As measured, Hf2Cu (I4/mmm) has a volume of 18.64 Å³/atom (diffraction).
Q: What does PET-MAD-S 1.6 (machine-learned potential) give for MoSi2-type Hf2Cu (I4/mmm)?
A: The volume per atom is 18 Å^3/atom.

Task: estimate the r2SCAN meta-GGA result for NiZrSi₂ (Pmc2₁) (+0.5% isotropic strain within the (100) plane).
Answer: volume per atom 15 Å^3/atom

Task: estimate the rigid-ion Morse (force field) result for GeSiO₄ (I4̄) (+2.25% isotropic strain within the (001) plane) (remark: doubtful).
Answer: volume per atom 19 Å^3/atom

Task: estimate the DFT (PBEsol) result for Al₃In₃Ag₂Co₂ (Pm) (-3% isotropic strain within the (001) plane).
Answer: volume per atom 17 Å^3/atom

When TiSe2 (P-3m1) is measured, the volume is 21.60 Å³/atom (diffraction).
Q: What does DFT-LDA give for 1T-titanium diselenide?
A: The volume per atom is 20 Å^3/atom.

Experiment gives unstrained Ni3Fe (Pm-3m) a volume of 11.14 Å³/atom (diffraction).
Q: What does DFT (PBEsol) give for L12 Ni₃Fe (Pm3̄m) (-2% isotropic strain within the (001) plane)?
A: The volume per atom is 10 Å^3/atom.

Experiment gives LiZn (Fd-3m) a volume of 15.14 Å³/atom (diffraction).
Task: estimate the PET-OMat-S (machine-learned potential) result for LiZn (R-3m).
Answer: volume per atom 15 Å^3/atom

Task: estimate the DFT (PBEsol) result for CoW₇ (C2/m) (remark: not the ground state).
Answer: volume per atom 15 Å^3/atom